Calculated properties

Crystal	Symmetry	System	Method	Remark	Result	measured
FeTl₂BiO₆	R3	-	hybrid DFT (HSE06)	not the ground state; doubtful: two programs disagree under PBEsol	calculated band gap 1.6 eV	-
Au	Fm3̄m	uniaxial [110] strain of +2.4%, laterally clamped	hybrid DFT (HSE06)	-	calculated band gap 0.0 eV	unstrained Au (Fm-3m): band gap 0 eV (a metal, no gap)
InGa3PAs3	P3m1	-	DFT (PBEsol)	-	volume 23 Å³ per atom	-
InB₃N₄	Cm	-	r2SCAN+rVV10	-	bulk modulus 154 GPa	-
ZnFe	P4/mmm	-	MS-PBEl	-	volume 12 Å³ per atom	-
Sr2TaNbN2O4	P4cc	-	MACE-MPA-0 (machine-learned potential)	-	shear modulus (Hill average) 87.68 GPa; Young's modulus (Hill average) 218.4 GPa; highest zone-centre vibration of the computed cell 919.7 cm⁻¹; energy relative to the I4 order -2.813 meV/atom; Poisson's ratio (Hill average) 0.245; longitudinal speed of sound in a polycrystal 6.274 km/s	-
AuPdTaMg	P4mm	-	PET-OMat-S (machine-learned potential)	-	bulk modulus 122 GPa	-
SnNi₄	R3̄m	-	DFT (LDA)	-	density of states within about 0.2 eV of the Fermi level 1.446 states/eV per atom; spin polarisation near the Fermi level -56.85 %; largest spin moment on one atom 0.604 μB	-
Al₄GaAs₅	I4̄m2	-	PET-OMAD-S (machine-learned potential)	-	bulk modulus 67 GPa	-
Bi₂Fe	I4/mcm	collinear uudd ordering	DFT (r2SCAN)	-	density of states within about 0.4 eV of the Fermi level 0.665 states/eV per atom; largest spin moment on one atom 2.956 μB	-
K2PbBr6	I4/m	-	DFT (PBEsol)	-	extinction coefficient at 193 nm 1.174	-
Sc₄C₃	I4̄3d	+1.5% biaxial strain parallel to (001)	DFT (r2SCAN)	-	calculated band gap 0.6 eV	-